DFT results

formula & symmetry & system & functional & result & measured \\
\hline
Al$_{2}$SeS & R3m & 2D sheet, 1-layer & PBE+D3(BJ) & energy of cleavage 0.28 J m-2 & - \\
WMoS2Se2 & Pm & sheet, 1 layer & PBE+D3(BJ) & electron affinity χ 3.73 eV & - \\
LiBr & I4/mmm & neutral H$_\text{i}$, +2% biaxial strain in the (001) plane, 32-atom supercell & LDA & total spin magnetic moment of the cell 1 μB; highest spin moment of any atom 0.272 μB & - \\
Fe$_{2}$AsI & P4mm & 2D sheet, 4-layer-thick film & rev-vdW-DF2 & energy of cleavage 0.57 J m-2 & - \\
Ga$_{4}$P$_{3}$As & Amm2 & - & PBEsol0 & theoretical bandgap energy 2.63 eV & GaP0.75As0.25 (alloy, F-43m): band gap 2.12 eV (300 K, indirect, single-crystal epitaxial film, optical measurement) \\
Li$_{3}$Cl$_{2}$I(1 1 0) slab & I4/mmm & d$_{slab}$ = 13.7 Å & HSEsol & ionization potential 6.91 eV & - \\
Ba$_{2}$ZrSnO$_{6}$ & P4/mmm & - & r2SCAN & a-axis lattice constant 5.884 Å; length of lattice vector c 4.188 Å & - \\
Pt$_{2}$Sn$_{3}$ & P6$_{3}$/mmc & Bi$_\text{Sn}$ (6-fold site), 16.7% Bi substitution & PBEsol & a-axis lattice constant 4.421 Å; length of lattice vector c 12.98 Å; average distance from the dopant site to its 6 nearest neighbors 2.932 Å; lattice volume change on a per-atom basis 2.785 % & - \\
TiRuO$_{3}$ & R3c & - & PBE & E$_{form}$ -1.98 eV/atom & - \\
ScNbS2Se2 & C2/m & sheet, 2 layers & vdW-DF-C09 & theoretical bandgap energy 0.00 eV & - \\
WMoSe$_{2}$Te$_{2}$ & - & 2D sheet & GLLB-SC & average electron effective mass 0.44 m_e & - \\
CaF2-type CoSi$_{2}$ & - & - & SevenNet-0 (machine-learned potential) & average volume per atom 12.9 Å³/atom & volume 12.87 Å³/atom (diffraction) \\